cubic Laves phase NaAu₂ | MACE-MPA-0 (machine-learned potential) | bulk modulus: 58 GPa
TiSiC₂ [P3m1] | PBEsol (remark: without LO-TO splitting) | highest zone-center phonon frequency: 820 cm-1
CuInSn [Amm2] | PET-OMat-S (machine-learned potential) | lowest optical phonon at the zone centre (negative if imaginary): 43.52 cm⁻¹
Cu₂TaCo₃ [Cm] | PET-OMat-S (machine-learned potential) | volume: 12.3 Å³/atom
Cu₃CTe [Pmmm] | PET-OMAD-S (machine-learned potential) (remark: without LO-TO splitting) | highest zone-center phonon frequency: 721 cm-1
Cs₄RhAgC₄ [P-3m1] | PET-OMat-S (machine-learned potential) | shear modulus (Hill average): 8.94 GPa | Young's modulus (Hill average): 24.19 GPa | elastic constant C11: 28.31 GPa | elastic constant C12: 19.04 GPa | elastic constant C13: 5.42 GPa | elastic constant C33: 181.1 GPa
Ta₃SbN₄O₄ [Cm] | CHGNet 0.3.0 (machine-learned potential) | lowest optical phonon at the zone centre (negative if imaginary): 58.03 cm⁻¹
wurtzite GaAs [P63mc], -2.25% uniaxial strain along [11-20] | revPBE | volume: 24.6 Å³/atom; vs lab value: unstrained GaAs (F-43m): volume 22.59 Å³/atom (diffraction)
WMoN₂ [P6₃/mmc], +1.5% biaxial strain parallel to (0001), zero out-of-plane strain | PBE | lowest optical phonon at the zone centre (negative if imaginary): 70.08 cm⁻¹
Sr2AlTaO6 [P4/mmm], +1.5% biaxial strain in the (110) plane, other dimensions held | PBEsol (remark: doubtful) | hole mass (harmonic mean over directions): 1.247 m_e
Mn₃Zn₂Ga [P4/mmm] | PET-OMat-S (machine-learned potential) | lowest optical phonon at the zone centre (negative if imaginary): 99.66 cm⁻¹
Zn₅Ge₃O₈ [Cm], P = 1 GPa | rev-vdW-DF2 | volume: 11.6 Å³/atom
CdBiO₂Cl [P2₁/m], [001] axis strained uniaxially by +1% | PBE+D3(BJ) | theoretical band gap: 2.96 eV
SrCuNiAs₂ [I-4m2] | r2SCAN | theoretical band gap: 0.00 eV
Ta₂W₃N₅ [P-6m2], under biaxial strain of +2.4% in the (0001) plane | PBE | density of states within about 0.2 eV of the Fermi level: 0.399 states/eV per atom | energy relative to the unstrained cell: 24.26 meV/atom | mean in-plane stress, positive in tension: 14.73 GPa
K₂LiOs₂O₆ [R-3] | PBE | density: 5.971 g/cm³ | mean distance to the nearest neighbour: 2.158 Å | lattice constant a: 5.429 Å | lattice constant c: 18.36 Å | mean distance from the K site to its 11 nearest neighbours: 2.926 Å
GaTaC₂ [P6₃mc] | PBE | hole mass (harmonic mean over directions): 3.146 m_e | shear modulus (Hill average): 61.66 GPa | Young's modulus (Hill average): 163.4 GPa | elastic constant C11: 274.4 GPa | elastic constant C12: 129.3 GPa
CoAgAl5 [Cm] | PBEsol | density: 4.793 g/cm³ | mean distance to the nearest neighbour: 2.540 Å | lattice constant a: 9.076 Å | lattice constant b: 2.812 Å | lattice constant c: 8.194 Å | β of the conventional cell: 91.74 °
ZrTiO4 [Pmn21], -1.5% biaxial strain in the (001) plane | rigid-ion Morse (force field) | volume: 11.5 Å³/atom
Pb₂SeTe [R-3m] | PBEsol | theoretical band gap: 0.42 eV; vs lab value: PbSe0.5Te0.5 (alloy, Fm-3m): band gap 0.3 eV (300 K, optical gap)
MgCd₂ZnS₄ [P3m1], [1-100] axis strained uniaxially by +1% | BLYP | mean electron effective mass: 0.18 m_e
Li₂IrGa [F-43m] | optB88-vdW (remark: without LO-TO splitting) | highest zone-center phonon frequency: 430 cm-1
trigonal Se [P3221] | vdW-DF | volume: 29.7 Å³/atom; vs lab value: volume 27.10 Å³/atom (diffraction)
VSe2, sheet, +0.5% uniaxial strain along a shortest lattice vector | PET-OMat-S (machine-learned potential) (remark: not the ground state) | energy relative to the unstrained cell: 0.139 meV/atom | uniaxial stress, positive in tension: 0.280 N/m